Task: estimate the r²SCAN result for monoclinic InMoO$_{4}$F (C2/m) (under an applied pressure of 1.5 GPa).
Answer: lattice constant a 8.925 Å, lattice constant b 7.085 Å, lattice constant c 7.528 Å, density 4.458 g/cm³, mean distance to the nearest neighbour 1.856 Å and shortest distance from Mo to its first shell of neighbours 1.758 Å

In experiments on unstrained In2O3 (cubic, Ia-3), the density is 7.18 g/cm³ (298 K).
Q: What does HSE06 give for monoclinic indium oxide (C2/m) (uniaxially strained by +1.5% along [100])?
A: The lattice constant a is 13.89 Å, the lattice constant b is 3.276 Å, the lattice constant c is 8.240 Å, the density is 7.540 g/cm³, the mean distance to the nearest neighbour is 2.131 Å and the shortest distance from In to its first shell of neighbours is 2.099 Å.

Q: What does r²SCAN give for tetragonal La$_{2}$PdZnAs$_{2}$O$_{2}$ (P$\bar{4}$m2) (+2.4% isotropic strain within the (110) plane)?
A: The lattice constant a is 4.119 Å, the lattice constant c is 9.124 Å, the density is 6.780 g/cm³, the mean distance to the nearest neighbour is 2.473 Å, the shortest distance from As to its first shell of neighbours is 2.554 Å and the longest distance from As to its first shell of neighbours is 2.554 Å.

Experiment gives FeTe2 (Pnnm) a = 5.29, b = 6.27, c = 3.86 Å (on the paper's own axes). Experiment gives FeTe2 (frohbergite, Pnnm) at ambient pressure a density of 8.094 g/cm³ (X-ray).
Q: What does r²SCAN give for orthorhombic iron ditelluride (under an applied pressure of 1.5 GPa)?
A: The lattice constant a is 5.216 Å, the lattice constant b is 6.212 Å, the lattice constant c is 3.857 Å, the density is 8.264 g/cm³, the mean distance to the nearest neighbour is 2.538 Å and the shortest distance from Te to its first shell of neighbours is 2.538 Å.

Q: What does r²SCAN give for trigonal Be$_{3}$Hg$_{2}$ZnS$_{6}$ (P3m1)?
A: The lattice constant a is 3.692 Å, the lattice constant c is 19.02 Å, the density is 5.073 g/cm³ and the mean distance to the nearest neighbour is 2.215 Å.

Q: What does r²SCAN give for trigonal BaIrRhO$_{6}$ (P312)?
A: The lattice constant a is 5.274 Å, the lattice constant c is 5.565 Å, the density is 6.545 g/cm³ and the mean distance to the nearest neighbour is 2.017 Å.

Q: What does r²SCAN give for cubic Sn$_{6}$SiO$_{8}$ (F$\bar{4}$3m)?
A: The lattice constant a is 10.36 Å, the density is 5.190 g/cm³ and the mean distance to the nearest neighbour is 1.938 Å.

Q: What does r²SCAN give for tetragonal BaCaMg (I4mm) (+1% isotropic strain within the (110) plane)?
A: The lattice constant a is 4.195 Å, the lattice constant c is 14.64 Å, the density is 2.600 g/cm³, the mean distance to the nearest neighbour is 3.549 Å, the shortest distance from Ba to its first shell of neighbours is 3.787 Å and the longest distance from Ba to its first shell of neighbours is 4.365 Å.